DFT results

With MACE-MPA-0 (machine-learned potential), we obtain for AlC2Hf (space group R-3m) (under biaxial strain of -1% in the (0001) plane) an average volume per atom of 11.3 A^3/atom.

Calculations on 2H-AgNiO2 (space group P63/mmc) with DFT-PBEsol yield an average volume per atom of 11.1 A^3/atom. In experiments on AgNiO2 (R-3m), the volume is 11.45 Å³/atom (diffraction).

With PET-OMAD-S (machine-learned potential), we obtain for Pd an average volume per atom of 14.5 A^3/atom. Experiment gives it a volume of 14.75 Å³/atom (diffraction).

With DFT (LDA), we obtain for SSeW (space group P-3m1) an average volume per atom of 18.2 A^3/atom.

With PBE+U, we obtain for Fe2Mn3O8 (space group Cmce) an average volume per atom of 11.2 A^3/atom.

With PET-MAD-S 1.6 (machine-learned potential), we obtain for SnSi5C3Ge3 (space group P3m1) (-1% uniaxial strain along [0001]) an average volume per atom of 16.2 A^3/atom.

Calculations on CrN2Ti (space group R-3m) with PET-OMat-S (machine-learned potential) yield an average volume per atom of 9.1 A^3/atom.

With DFT-PBEsol, we obtain for AuCl3In2 (space group P-3m1) an average volume per atom of 26.3 A^3/atom.

Calculations on O6SnSr2Zr (space group C2/m) with SevenNet-0+D3(BJ) (machine-learned potential) yield an average volume per atom of 13.8 A^3/atom.

Calculations on Mo3S6Te2W (space group Imm2) with PET-OMAD-S+D3(BJ) (machine-learned potential) yield an average volume per atom of 18.2 A^3/atom.

With PET-OMat-S (machine-learned potential), we obtain for In2Ga3AlAs6 (space group Cm) (-1% uniaxial strain along [100]) an average volume per atom of 25.5 A^3/atom.

With GFN1-xTB (tight binding), we obtain for Ga3InN3Sb (space group Pmm2) (uniaxial strain ∥ [100]: +1.6%) an average volume per atom of 16.0 A^3/atom.